Simulation summary

NbTiGe2Si2 (F222) was studied in PW91, where its computed electronic band gap equals 0.00 eV.
VHfS2Se2 (P-3m1) was studied in revTPSS, where its average DOS within approximately ±0.2 eV of the Fermi level equals 0.386 states/eV per atom, its spin polarisation near the Fermi level equals 69.97 % and its largest single-site spin moment (m_max) equals 1.224 μ_B.
ordered Al0.25Ga0.75N (P-43m) was studied in WC, where its effective mass of electrons equals 0.20 m0.
Within PET-MAD-S 1.6 (machine-learned potential), Pt3Cu2Hg3 (P4mm) is found to have a cell volume per atom of 16.7 Å³ per atom.
Within GGA-PBE, TaPb2CGe2 (P3m1) is found to have a density of 9.135 g/cm^3, an average nearest-neighbor distance of 2.508 Å, a cell parameter a of 3.363 Å, a lattice parameter c of 13.97 Å and a mean first-shell distance ⟨R⟩ for the Ta site of 1.935 Å.
Within r²SCAN, Cu4CrMn3O8 (R-3m) is found to have a magnetic moment per atom of 0.94 Bohr magnetons per atom.
NiAl6 (R-3m) (-1.2% biaxial strain in the (0001) plane) was studied in SevenNet-l3i5 (machine-learned potential), where its energy relative to the unstrained structure equals 1.709 meV atom⁻¹ and its half-trace of the in-plane stress tensor (compression negative) equals -1.594 GPa.
Within PBEsol+D3, pyrite-type tin dioxide (Pa-3) is found to have a computed minimum direct energy gap of 0.492 eV. Experimentally, SnO2 (P42/mnm) has a band gap of 3.5 eV (n-type electrode).
Within GGA-PBEsol, Ba2LaNbO6 (C2/m) is found to have an effective mass of electrons of 0.79 m0.
Ba4AlGa3Si4H4 (P3m1) was studied in optB88-vdW, where its computed minimum direct energy gap equals 1.054 eV.
AgLi5AlSn (R3m) was studied in PET-OMat-S (machine-learned potential), where its Hill-averaged shear modulus G_H equals 21.82 GPa, its polycrystalline Young's modulus (Hill) equals 54.44 GPa, its elastic stiffness constant C11 equals 77.53 GPa, its elastic stiffness constant C12 equals 19.98 GPa, its elastic stiffness constant C13 equals 10.33 GPa and its elastic stiffness constant C33 equals 87.40 GPa.
Within WC, AlWCN (P3m1) is found to have an average DOS within approximately ±0.2 eV of the Fermi level of 0.243 states/eV per atom and a mean Fermi velocity ⟨v_F⟩ of 4.028 10⁵ m/s.
La (Im-3m) was studied in r²SCAN (remark: doubtful: the cell is unstable against strain in DFT), where its elastic stiffness constant C11 equals -16.81 GPa, its elastic stiffness constant C12 equals 46.32 GPa and its elastic stiffness constant C44 equals 2.88 GPa. Experimentally, it has a C44 of 10 GPa (bcc, bcc phase, stabilised by temperature).
Rb2MnSe2 (Ibam) was studied in PBEsol+U, where its computed electronic band gap equals 1.60 eV.
Within CHGNet 0.3.0 (machine-learned potential), MgGa2S2Se2 (C2) (+0.75% biaxial strain in the (001) plane) is found to have an energy relative to the unstrained structure of 0.381 meV atom⁻¹ and a half-trace of the in-plane stress tensor (compression negative) of 0.331 GPa.
Within GFN1-xTB (tight binding), ordered Hf0.25Ti0.75O2 (C222) (+3% biaxial strain in the (100) plane, other dimensions held) is found to have an energy relative to the unstrained structure of 14.58 meV atom⁻¹ and a half-trace of the in-plane stress tensor (compression negative) of 6.836 GPa.
Pb2FeNbO6 (P4/mmm) was studied in LDA (VWN), where its magnetic moment per atom equals 0.37 Bohr magnetons per atom.
TiNiCu2Al8 (P422) was studied in GGA-PBE (remark: doubtful: it includes the strain energy of another functional's geometry), where its ΔH_f equals -0.16 eV per atom.
fcc copper was studied in r²SCAN, where its elastic stiffness constant C44 equals 91.86 GPa, its ν_H equals 0.343, its longitudinal sound velocity v_l (polycrystalline) equals 5.105 km/s, its polycrystalline transverse sound velocity equals 2.496 km/s and its elastic Debye temperature θ_D equals 370.1 K. Measurements on Cu (Fm-3m) find a C44 of 75 GPa (single crystal, 300 K), a Poisson's ratio of 0.35 (fcc, 293 K), a longitudinal speed of sound of 5.01 km/s (approximate), a transverse speed of sound of 2.3 km/s (rolled) and a Debye temperature of 315 K (3-layer polytype, calorimetric, fitted where Cm = half of 3R).
CdCePd (P-62m) was studied in LDA (VWN), where its computed electronic band gap equals 0.00 eV.
ordered Ge0.625Sn0.375 (P3m1) (-2% biaxial strain in the (11-20) plane) was studied in PET-OMat-S (machine-learned potential), where its cell volume per atom equals 27.8 Å³ per atom.
K2Li8NbVO10 (P1) was studied in GGA-PBE (remark: doubtful), where its hole effective mass m_h* harmonically averaged over directions equals 2.604 m0.
WReTe4 (P-6m2) (at 4 GPa) was studied in LDA, where its cell volume per atom equals 22.3 Å³ per atom.
Within optB88-vdW, Ge3C (P63mc) (+1.5% biaxial strain in the (0001) plane) is found to have an average DOS within approximately ±0.2 eV of the Fermi level of 0.149 states/eV per atom.
face-centered cubic platinum was studied in r²SCAN, where its density equals 21.18 g/cm^3, its average nearest-neighbor distance equals 2.786 Å, its cell parameter a equals 3.940 Å and its avg. NN distance at the Pt site (12 neighbors) equals 2.786 Å. As measured, Pt (Fm-3m) has a density of 21.45 g/cm³ (native platinum) and a = 3.925 Å (Diffraction standard quoted from the ICSD).
copper gallium diselenide (P63/mmc) (-1.5% biaxial strain in the (0001) plane) was studied in GGA-PBEsol, where its energy relative to the unstrained structure equals 3.318 meV atom⁻¹ and its half-trace of the in-plane stress tensor (compression negative) equals -1.546 GPa.
Li2AsPS6 (Cm) (+3% biaxial strain in the (100) plane) was studied in PET-OMat-S+D3(BJ) (machine-learned potential), where its energy relative to the unstrained structure equals 4.686 meV atom⁻¹ and its half-trace of the in-plane stress tensor (compression negative) equals 1.203 GPa.
Within r²SCAN, HfAgGa2 (P4/mmm) is found to have an average DOS within approximately ±0.2 eV of the Fermi level of 0.296 states/eV per atom and a mean Fermi velocity ⟨v_F⟩ of 7.687 10⁵ m/s.
Within PET-MAD-S 1.6 (machine-learned potential), bcc indium (started as I4/mmm) is found to have a cell volume per atom of 26.4 Å³ per atom. In the lab, In (I4/mmm) shows a volume of 25.49 Å³/atom (diffraction).
B2 VRu (+2% biaxial strain in the (001) plane, other dimensions held) was studied in SevenNet-l3i5 (machine-learned potential), where its energy relative to the unstrained structure equals 17.35 meV atom⁻¹ and its half-trace of the in-plane stress tensor (compression negative) equals 9.678 GPa.
Within r²SCAN, lithium orthotantalate (Pmn21) (+0.5% uniaxial strain along [001]) is found to have an effective mass of electrons of 0.69 m0.
Within GGA-PBEsol, Al2SiO5 (C2/c) is found to have a computed electronic band gap of 5.75 eV. Measurements on Al2SiO5 (Pnma) find a band gap of 9.1 eV (single crystal, XPS valence edge plus core-level electron energy loss onset).